Calculated properties

AlInScN3 (space group C2/m, No. 12) was studied in DFT (PBE), where its volume equals 11 Å³ per atom.

In experiments on AuTi (Pm-3m), the volume is 17.23 Å³/atom (diffraction). CsCl-type AuTi was studied in SevenNet-0 (machine-learned potential), where its volume equals 18 Å³ per atom.

ZrWS2 (space group Pmm2) was studied in DFT (PBE), where its volume equals 16 Å³ per atom.

Within SevenNet-0 (machine-learned potential), Ge11Si (space group P3m1) is found to have a volume of 23 Å³ per atom.